InAlSb₂ (space group P3m1, No. 156), -2.25% isotropic strain within the (0001) plane by DFT-PBEsol => theoretical band gap 0.4 eV
MnCoAl (space group P4/nmm, No. 129) by HSE12 (remark: doubtful: it relaxed to a cell whose proportions differ from the given one's by over 8%) => theoretical band gap 0.0 eV
TiCoSi (space group P4/nmm, No. 129), P = 15 GPa by DFT-r2SCAN => theoretical band gap 0.0 eV
ScBa₂TaO₆ (space group Amm2, No. 38), same cell size and shape as ScPb₂TaO₆ by TASK => theoretical band gap 2.6 eV; vs experimental value: unstrained ScBa2TaO6 (Fm-3m): band gap = 4.66 eV (powder, diffuse reflectance)
Cd₂Ga₂O₅ (space group R3m, No. 160), same cell size and shape as Cd₂In₂O₅ by DFT-HSE06 => theoretical band gap 1.2 eV
ZnTiF6 (space group Fm-3m), +3% biaxial strain in the (001) plane by DFT-HSE06 => theoretical band gap 6.7 eV
LiMgBN₂ (space group I4̄m2, No. 119) by DFT-HSE06 => theoretical band gap 3.9 eV
InMnGaF6 (space group P312), +1.5% biaxial strain in the (0001) plane by DFT-HSE06 (remark: doubtful: two programs disagree under PBEsol) => theoretical band gap 4.5 eV
InGa₄P₄Sb (space group R3m, No. 160), same cell size and shape as InGa₄As₄Sb by DFT-r2SCAN => theoretical band gap 0.0 eV
TiPtSi (space group F4̄3m, No. 216), +0.5% isotropic strain within the (001) plane by GW (G0W0 from r2SCAN) => theoretical band gap 1.3 eV
W2Ru2CN (space group Imm2) by DFT-r2SCAN => theoretical band gap 0.0 eV
Cu₂GaAlS₃Se (space group P1, No. 1) by DFT-HSE06 => theoretical band gap 2.4 eV
BaB2SiS6 (space group P1) by GW (G0W0 from HSE06) => theoretical band gap 4.4 eV
bct Si (space group I4/mmm), at 6 GPa by r2SCAN0 => theoretical band gap 1.3 eV; vs experimental value: Si (cubic, Fd-3m) at ambient pressure: band gap = 1.11 eV
HfZrCGe (space group P6̄m2, No. 187) by DFT-HSE06 => theoretical band gap 0.0 eV
Ru₂Ni (space group P3̄m1, No. 164), +0.8% isotropic strain within the (0001) plane by DFT-r2SCAN => theoretical band gap 0.0 eV
IrPdSi (space group F4̄3m, No. 216) by SCAN => theoretical band gap 0.0 eV
BaCoIn₃ (space group Pm3̄m, No. 221), same cell size and shape as BaRuIn₃ by SOGGA => theoretical band gap 0.0 eV
AlNbO4 (space group Cmmm) by DFT-PBEsol => theoretical band gap 1.4 eV
CsLaMo₂O₈ (space group P3̄m1, No. 164) by DFT-HSE06 => theoretical band gap 5.7 eV
CuPS₃ (space group P4₂/mnm, No. 136) by SCAN+rVV10 => theoretical band gap 1.4 eV; vs experimental value: band gap = 2.2 eV (298 K, UV-vis diffuse reflectance)
Ta3Ir6Cu2Au (space group Immm) by r2SCAN+SOC => theoretical band gap 0.0 eV
cubic InN, +1.6% biaxial strain in (001), no Poisson relaxation by AM05 => theoretical band gap 0.0 eV; vs experimental value: unstrained InN (zincblende, F-43m): band gap = 0.61 eV (direct)
Mn7Pd (space group Im-3m) by DFT (LDA) => theoretical band gap 0.0 eV